Computed values

AgBaTe$_3$Y (space group Cmcm) by r²SCAN → lattice constant a 4.530 Å, lattice constant b 15.10 Å, lattice constant c 11.50 Å, density 6.052 g/cm³, mean distance to the nearest neighbour 2.965 Å [experiment: a = 4.477, b = 14.856, c = 11.336 Å (diffraction, on the paper's own axes)]
Al$_4$Co (space group I4/mmm) by PBEsol → lattice constant a 2.762 Å, lattice constant c 18.70 Å, density 3.883 g/cm³, mean distance to the nearest neighbour 2.575 Å
CoCr$_2$ (space group Fd-3m), -1.5% biaxial strain parallel to (111) by r²SCAN → lattice constant a 6.422 Å, density 8.176 g/cm³, mean distance to the nearest neighbour 2.385 Å, shortest distance from Cr to its first shell of neighbours 2.249 Å, longest distance from Cr to its first shell of neighbours 2.292 Å, strain normal to the (111) plane 1.325 %
orthorhombic silicon disulfide, uniaxial [010] strain of -0.75% by r2SCAN+D3(BJ) → lattice constant a 5.518 Å, lattice constant b 9.508 Å, lattice constant c 5.514 Å, density 2.117 g/cm³, mean distance to the nearest neighbour 2.128 Å, shortest distance from S to its first shell of neighbours 2.128 Å [experiment: SiS2 (Ibam): a = 5.564 Å (structure determination, on the paper's own axes); unstrained SiS2 (Ibam): density = 2020 kg/m³ (298 K)]
InAlSe2 (space group C2/c) by PBEsol → lattice constant a 10.10 Å, lattice constant b 8.112 Å, lattice constant c 6.169 Å, density 4.949 g/cm³, mean distance to the nearest neighbour 2.586 Å, β of the conventional cell 127.3 °
AlAuMg (space group F-43m) by r²SCAN → lattice constant a 6.190 Å, density 6.951 g/cm³, mean distance to the nearest neighbour 2.680 Å, mean distance from Al to its 4 nearest neighbours 2.680 Å
ordered Sn$_{0.5}$Ge$_{0.25}$Si$_{0.25}$ (space group C2), uniaxial [100] strain of -1.2% by r²SCAN → lattice constant a 8.486 Å, lattice constant b 8.595 Å, lattice constant c 7.331 Å, density 5.109 g/cm³, mean distance to the nearest neighbour 2.501 Å, shortest distance from Si to its first shell of neighbours 2.368 Å
LaSn2Sb (space group P4/mmm) by r²SCAN → lattice constant a 4.679 Å, lattice constant c 5.118 Å, density 7.380 g/cm³, mean distance to the nearest neighbour 3.309 Å
ordered Mg$_{0.75}$Zn$_{0.25}$O (space group P-43m), under 4 GPa by r²SCAN → lattice constant a 4.513 Å, density 3.655 g/cm³, mean distance to the nearest neighbour 1.951 Å, shortest distance from Mg to its first shell of neighbours 1.948 Å, longest distance from Mg to its first shell of neighbours 1.948 Å, change in volume -2.772 %
As$_2$BaCuMg (space group I-4m2) by r²SCAN → lattice constant a 4.216 Å, lattice constant c 12.98 Å, density 5.397 g/cm³, mean distance to the nearest neighbour 2.753 Å
elpasolite cesium sodium yttrium chloride by r²SCAN → lattice constant a 10.73 Å, density 3.171 g/cm³, mean distance to the nearest neighbour 2.872 Å [experiment: a = 10.732 Å (elpasolite (cubic K2NaAlF6 type), powder X-ray diffraction)]
CdO$_4$Sn$_3$ (space group Amm2), +2% biaxial strain parallel to (001) by r2SCAN+D3(BJ) → lattice constant a 3.945 Å, lattice constant b 7.619 Å, lattice constant c 9.227 Å, density 6.376 g/cm³, mean distance to the nearest neighbour 2.183 Å, shortest distance from Cd to its first shell of neighbours 2.233 Å